In2MnSnS4 in I-42m by PBEsol+DMFT -> calculated E_gap 0.62 eV
Ga4In2AsP3Sb2 in C2, #5 by HISS -> calculated E_gap 1.14 eV
HfScAu8Zn2 in P-1, at 3 GPa by HSE06 hybrid DFT -> calculated E_gap 0.00 eV
CdMg3Te4 in P-43m, #215, uniaxial strain ∥ [111]: -1.5%, transverse dimensions constant by DFT (PBEsol) -> calculated E_gap 1.79 eV [observed: CdMg3Te4 (alloy, F-43m): band gap = 2.8 eV (film)]
Pb2H2O2ClBr in P3m1, #156 by DSH -> calculated E_gap 4.91 eV
Mg2ZrGeN4 in Pmn21 by r2SCAN meta-GGA -> calculated E_gap 3.36 eV
RbLiBr2 in Immm, -1.5% uniaxial strain along [100] by r2SCAN+SOC -> calculated E_gap 4.84 eV
Au3Zr2Mg in P4/mmm, #123 by r2SCAN+rVV10 -> calculated E_gap 0.00 eV